Zr4TaC4 (I4/m, #87), (100) facet, film thickness 14.5 Å by vdW-DF3-opt2 (remark: doubtful: it includes the strain energy of another functional's geometry) => surface energy 2.57 J/m2
YScIr (Pnma, #62), (001) facet, film thickness 17.1 Å by vdW-DF-C09 (remark: doubtful: it includes the strain energy of another functional's geometry) => surface energy 1.57 J/m2
Sr2Ga6Al7Si (P1, #1), well-separated dopants by HSE12s (remark: doubtful: it includes the strain energy of another functional's geometry) => interaction energy of the pair (negative for attraction) 0.000 eV
ordered WS0.5Se1.5 (P3m1, #156), Sb_W center (site 4 of 4), 1 of 12 replaced by optPBE-vdW => calculated gap between filled and empty levels 0.000 eV
MnPt5 (C2/m), neutral Mn-on-Pt antisite (site 3 of 3), 36-atom cell, Mn-rich by DFT (r2SCAN) => formation energy -1.75 eV
CsNa2F3 (Immm, #71), (010) facet, film thickness 11.4 Å by hybrid DFT (HSE06) => calculated smallest direct gap 6.745 eV
VW7 (P4/mmm, #123) by DFT (r2SCAN) => lattice constant a 4.452 Å, lattice constant c 6.284 Å
LaZn4 (Cmcm, #63), (100) facet, film thickness 6.2 Å by r²SCAN+SOC (remark: doubtful) => density of states within about 0.2 eV of the Fermi level 0.685 states/eV per atom
β-magnesium molybdate, Mn_Mo center (site 2 of 2), 1 of 4 replaced by DFT-PBEsol => net spin moment of the cell 1 μB, largest spin moment on one atom 0.688 μB
Ag3Cu3P2S8 (P1) by DFT-PBEsol => calculated widest gap near the Fermi level 1.015 eV, calculated gap between filled and empty levels 1.015 eV [experimental value: Ag1.5Cu1.5PS4 (alloy, Pmn21): band gap 2.37 eV (diffuse reflectance)]
nickel metavanadate (Amm2, #38) by DFT-PBEsol => largest spin moment on one atom 1.493 μB
LaSe2 (Immm) by DFT (r2SCAN) => lattice constant a 4.356 Å, lattice constant b 5.876 Å, lattice constant c 13.95 Å, density 5.522 g/cm³, mean distance to the nearest neighbour 2.757 Å, shortest distance between two atoms 2.383 Å
Mg2NbPd3 (P4/mmm) by hybrid DFT (HSE06) (remark: doubtful: it includes the strain energy of another functional's geometry) => formation energy -0.67 eV/atom
Fe9Pt2Ni (P4/mmm, #123) by DFT-PBEsol => density of states within about 0.4 eV of the Fermi level 1.195 states/eV per atom, spin polarisation near the Fermi level -29.55 %, largest spin moment on one atom 2.682 μB
Sc4Rh2CoPd (R-3m, #166), neutral Co_Pd center, 32-site supercell by r²SCAN+rVV10 (remark: doubtful: the cells may be in different spin or electronic states, so their differences needn't come from the stated change) => density of states within about 0.4 eV of the Fermi level 0.426 states/eV per atom, net spin moment of the cell 3.86 μB
ordered HfS0.5Se1.5 (Pmn21, #31) by rVV10 => hole mass (harmonic mean over directions) 0.278 m_e, shear modulus (Hill average) 19.85 GPa, Young's modulus (Hill average) 50.19 GPa, Poisson's ratio (Hill average) 0.264
ScIn2Te4 (C2/m, #12) by GAM => calculated band gap 0.00 eV
TaWGe2Si2 (P4/mmm, #123), neutral Va_Ge center, vs. pure elements, 24 atoms/cell by hybrid DFT (HSE06) (remark: doubtful: it includes the strain energy of another functional's geometry) => formation energy 2.86 eV
magnesium cyanamide (Pnma, #62), P_N center (site 2 of 2), 1 of 16 replaced by DFT (r2SCAN) => substitution energy 3.55 eV
Cs2V5O13 (I4mm, #107), S_O center (site 4 of 4), 1 of 26 replaced by hybrid DFT (HSE06) => lattice constant a 8.001 Å, lattice constant c 12.59 Å, mean distance from the doped site to its 2 nearest neighbours 2.228 Å, change in volume per atom 5.486 %
BaScCuSe3 (P21/m, #11), (010) facet, film thickness 8.0 Å by AM05 (remark: doubtful: it includes the strain energy of another functional's geometry) => surface energy 0.54 J/m2
RhCu3Al6 (P3m1, #156) by DFT-PBEsol => density of states within about 0.4 eV of the Fermi level 0.195 states/eV per atom
stannite-type Cu2HgSnTe4, Cr_Hg center, 1 of 4 replaced by DFT-PBEsol (remark: doubtful: it includes the strain energy of another functional's geometry) => substitution energy 1.06 eV
RhCuSe4 (P2/m, #10) by r²SCAN+SOC => density of states within about 0.2 eV of the Fermi level 0.156 states/eV per atom